Computed values

At the r2SCAN level, NiV3 (space group Pm-3n, #223) (constrained to the V3Ir lattice) shows a calculated E_gap of 0.0 eV. Experiment gives unstrained NiV3 (A15, Pm-3n) a band gap of 0 eV (a metal, no gap). According to r2SCAN, C6H7ClO3 (space group P1, #1) (remark: doubtful: it includes the strain energy of another functional's geometry) has an enthalpy of formation of -0.3 eV atom⁻¹. At the MS0 level, VTiO4 (space group I-4m2, #119) shows a net magnetic moment μ of 0.2 μ_B/atom. According to r2SCAN, Au2CuIn4 (space group C2/m) (at 1 GPa) has a volume of 21 Å³ per atom. According to rSCAN, Co4YNaO8 (space group F-43m, #216) (remark: doubtful: it includes the strain energy of another functional's geometry) has an enthalpy of formation of -1.8 eV atom⁻¹. At the PBEsol level, Ti6Sb2O (space group C2/m, #12) shows an enthalpy of formation of -0.9 eV atom⁻¹. At the HSE06 level, Mn6S4SeTe (space group Cm, #8) (remark: not the ground state) shows a maximum spin magnetic moment on a single atom of 4.596 μ_B. At the rev-vdW-DF2 level, MgTiO3 (space group P4mm) shows a volume of 12 Å³ per atom. Experiment gives MgTiO3 (R-3) a volume of 10.25 Å³/atom (diffraction). At the r2SCAN level, KNCO (space group R3m) shows a low-frequency dielectric constant of 4. At the MS2 level, LaRbS2 (space group R-3m, #166) shows a conduction-band effective mass of 0.66 m_e. According to PBEsol, TaV2C2 (space group C2/c, #15) has a bulk modulus of 242 GPa. According to r2SCAN, Ta2O5 (space group Cmmm) (+5.4% shear strain between [001] and [100]) has a calculated E_gap of 2.6 eV. In experiments on unstrained Ta2O5 (phase not stated), the band gap is 4.0 eV. At the r²SCAN+rVV10 level, Cu7W (space group Fm-3m, #225) (remark: doubtful: a missing or small moment may come from starting with too little spin, or none) shows a N(E) within ~0.2 eV of EF of 0.956 states/eV per atom. At the PET-OMat-S (machine-learned potential) level, Sn3Cu (space group Pm-3m, #221) shows an enthalpy of formation of 0.2 eV atom⁻¹. According to r2SCAN, Zn2Cr4CP (space group P-3m1, #164) (remark: doubtful: it relaxed to a cell whose proportions differ from the given one's by over 8%) has a N(E) within ~0.2 eV of EF of 0.687 states/eV per atom, a spin polarization near the Fermi level of 46.18 % and a maximum spin magnetic moment on a single atom of 2.781 μ_B. At the PBEsol level, Al2PSb (space group I-42d, #122) (uniaxially strained by -2.4% along [100]) shows a hole effective mass (harmonic mean over directions) of 0.288 m_e, an energy relative to the unstrained structure of 2.873 meV/atom and a uniaxial stress σ (positive in tension) of -1.504 GPa. At the PBEsol level, Mn3Ge (space group Pm-3m, #221) (120° magnetic order) shows a calculated E_gap of 0.0 eV. When Mn3Ge (phase not stated) is measured, the band gap is 0 eV (a metal, no gap). According to PBEsol, AuFe8 (space group Immm, #71) (spin polarisation off) (remark: doubtful: the cells may differ in a second way, such as a distortion that only some of them made, so their differences needn't come from the stated change) has a volume of 11 Å³ per atom. At the LDA level, SnSO3 (space group P21/m, #11) (constrained to the PbSO3 lattice) shows a hole effective mass (harmonic mean over directions) of 2.151 m_e. According to PBEsol, L12 Pd3V (+4.5% [001] uniaxial strain, lateral dimensions fixed) has a net magnetic moment μ of 0.3 μ_B/atom. According to SevenNet-l3i5 (machine-learned potential), TaLaCa2O6 (space group R-3, #148) has a volume of 15 Å³ per atom. At the optB88-vdW level, Al3Ta2 (space group Cmcm, #63) (P = 10 GPa) shows a N(E) within ~0.2 eV of EF of 0.545 states/eV per atom. According to HSE06, Ni5LiP (space group P4/mmm) (+1.5% uniaxial strain along [110]) (remark: doubtful: the cells may be in different spin or electronic states, so their differences needn't come from the stated change) has a net magnetic moment μ of 0.2 μ_B/atom. According to vdW-DF3-opt2, Cd3SbCl3 (space group Pm, #6) has a calculated minimum direct band gap of 0.492 eV. At the HSE06 level, cubic TaPb2ScO6 (P = 3 GPa) shows a calculated E_gap of 3.7 eV. According to r2SCAN, VTi2Te4 (space group P-1, #2) (+2.4% (001) biaxial strain, out-of-plane dimension fixed) has a net magnetic moment μ of 0.3 μ_B/atom. At the r2SCAN level, Ag5Al2 (space group I4/mmm) (remark: doubtful: the k-mesh, or the interpolation on it, may be too coarse) shows a unit cell dimension a of 3.156 angstrom and a cell length c of 23.22 angstrom. At the PBEsol level, VAg2LiS3Se (space group Cm, #8) (remark: doubtful) shows a low-frequency dielectric constant of 6. According to LDA (VWN), delta-Ni2Al3 (space group P-3m1, #164) (strained +4.5% in shear between [1-100] and [11-20]) has a N(E) within ~0.2 eV of EF of 0.263 states/eV per atom. At the HSE06+D3 level, GeBr3 (space group R-3, #148) (constrained to the GeI3 lattice) shows a conduction-band effective mass of 1.47 m_e. At the PBEsol level, BiMg2KRbSb (space group Pmm2, #25) shows a configurational energy (Imm2 ordering taken as zero) of -0.427 meV/atom. At the BLYP level, a 2D form of CdCl2 (cadmium chloride) shows an IP of 7.9 eV.